Computed values

| crystal | space group | system | method | remark | result | observed |
|---|---|---|---|---|---|---|
| In$_{3}$Al$_{2}$P$_{3}$Sb$_{2}$ | Imm2 | - | evGW0@r²SCAN | - | theoretical band gap 1.24 eV | - |
| IrNi6Ag | P4/mmm | - | GGA-PBEsol | - | ΔE$_{f}$ 0.12 eV/atom | - |
| HgInGa$_{4}$Se$_{8}$ | P$\bar{4}$2m | - | HSE | doubtful: it includes the strain energy of another functional's geometry | ΔE$_{f}$ -0.56 eV/atom | - |
| TiNbV$_{2}$Pd$_{12}$ | I4/mmm | - | MACE-MPA-0 (machine-learned potential) | - | elastic constant C$_{44}$ 119.2 GPa; Poisson's ratio (Voigt–Reuss–Hill average) 0.272; longitudinal wave velocity of the polycrystalline aggregate 5.463 km s⁻¹; polycrystalline shear wave velocity 3.058 km s⁻¹; Debye temperature Θ$_{D}$ from the average sound velocity 409.2 K | - |
| HfTiSi | P4/nmm | - | MACE-MPA-0 (machine-learned potential) | - | G$_{VRH}$ 57.76 GPa; isotropic Young's modulus in the Voigt–Reuss–Hill (VRH) scheme 151.6 GPa; elastic constant C$_{11}$ 167.1 GPa; elastic constant C$_{12}$ 127.7 GPa; elastic constant C$_{13}$ 80.13 GPa; elastic constant C$_{33}$ 319.7 GPa | - |
| antifluorite dirubidium oxide | - | at 2 GPa | DSH+SOC | - | theoretical smallest valence-to-conduction band gap at the same k-point 5.345 eV | - |
| Cs$_{2}$PtF$_{6}$ (caesium hexafluoroplatinate(IV)) | Fm$\bar{3}$m | - | vdW-DF | - | electron effective mass 4.28 m_e | - |
| MnSe (manganese(II) selenide) | P6$_{3}$/mmc | - | DFT-LDA | not the ground state | B$_{0}$ 56 GPa | - |
| Pb$_{3}$Hg$_{2}$Se$_{5}$ | R$\bar{3}$m | - | MACE-MPA-0 (machine-learned potential) | - | lowest ω$_{opt}$(Γ) (< 0 if imaginary) -61.67 cm^-1 | - |
| delta-Ni$_{2}$Al$_{3}$ | P$\bar{3}$m1 | - | r²SCAN | - | ΔE$_{f}$ -0.64 eV/atom | formation enthalpy = -282.4 kJ/mol (hexagonal, 298 K) |
| HfTa$_{2}$W$_{8}$ | C2/m | - | GGA-PBEsol | - | ΔE$_{f}$ -0.04 eV/atom | - |
| Ti$_{2}$WAl$_{2}$ | P4/mbm | - | WC | - | theoretical band gap 0.00 eV | - |
| PtP | R$\bar{3}$m | -3% biaxial strain in the (0001) plane | r²SCAN | - | N(E) within ~0.2 eV of E$_{F}$ 0.483 states/eV per atom; mean Fermi speed 6.436 10⁵ m/s; strain energy 10.44 meV per atom; direction-averaged in-plane stress σ$_{ip}$ (positive for tension) 2.078 GPa | - |
| Ti3WCoAl5 | P4mm | - | r²SCAN | - | ΔE$_{f}$ -0.36 eV/atom | - |
| Ge$_{3}$Si$_{2}$C | P3m1 | - | r²SCAN | - | N(E) within ~0.2 eV of E$_{F}$ 0.090 states/eV per atom | - |
| AlMo | C2/m | - | PET-OMAD-S (machine-learned potential) | - | ΔE$_{f}$ -0.13 eV/atom | - |
| ordered In$_{0.25}$Al$_{0.75}$P | Amm2 | - | HSE | - | mass density 3.064 g/cm^3; mean distance to the closest neighbouring atom 2.386 Å; cell length a 3.940 Å; b 7.885 Å; lattice constant c 11.15 Å; avg. NN distance at the In site (4 neighbors) 2.504 Å | - |
| Cs3LiPd2H4 | Amm2 | - | r²SCAN | - | electron effective mass 0.39 m_e | - |
| CaSiN2 | I-42d | - | GGA-PBEsol | - | atomic volume 11.9 Å3/atom | CaSiN2 (Pbca): volume = 12.11 Å³/atom (150 K, diffraction) |
| Ba$_{2}$MgSO$_{6}$ | Fm$\bar{3}$m | - | HSE06@PBE | - | theoretical smallest valence-to-conduction band gap at the same k-point 3.417 eV | - |
| Zn2MoO4 | C2/c | - | DD-RSH-CAM | doubtful: the cell may not be fully relaxed | theoretical smallest valence-to-conduction band gap at the same k-point 1.139 eV | - |
| C3H3N7S3 | P-1 | - | r²SCAN+D3(BJ) | - | cell length a 5.112 Å; lattice constant c 10.04 Å; mass density 1.789 g/cm^3; mean distance to the closest neighbouring atom 1.298 Å | - |
| Mn$_{4}$ZrFe$_{5}$ | P4/mmm | at 6 GPa | N12 | - | N(E) within ~0.2 eV of E$_{F}$ 1.475 states/eV per atom; spin polarization ratio near the Fermi energy 34.86 %; highest spin moment of any atom 2.075 Bohr magnetons | - |
| In$_{2}$Ga$_{2}$PAs$_{3}$ | Cmm2 | P1 order with 67% unlike pairs | GGA-PBEsol | - | atomic volume 24.6 Å3/atom | - |